At the PET-OMat-S (machine-learned potential) level, Sb2S2Se in Pnnm shows a θD from the mean sound velocity of 203.8 K.
At the vdW-DF2 level, Na2CuSnCl6 in R3 shows a heat of formation of -1.43 eV per atom.
At the TASK level, barium strontium titanium telluride (BaSrTiTe4) in No. 11 shows a CBM effective mass of 1.64 m0.
According to HSE12, HfCr2SiC4 in No. 156 has a cell volume per atom of 11.3 Å³ per atom.
According to MACE-MPA-0 (machine-learned potential), Cd4HgSeTe4 in No. 82 has a cell volume per atom of 35.3 Å³ per atom.
According to r2SCAN, post-perovskite MgGeO3 in Cmcm (-0.5% biaxial strain in the (100) plane) has a total (electronic + ionic) dielectric constant of 18.7. In the lab, unstrained MgGeO3 (Pbca) shows a static permittivity of 6.8 (polycrystal, microwave dielectric measurement).
At the r2SCAN level, Zn2SeTe in No. 122 shows a directional harmonic mean hole mass ⟨1/mh*⟩⁻¹ of 0.298 m0.
According to r2SCAN+D3(BJ)-ATM+SOC, Cs2MgSiS4 in I-42m has a cell volume per atom of 28.0 Å³ per atom.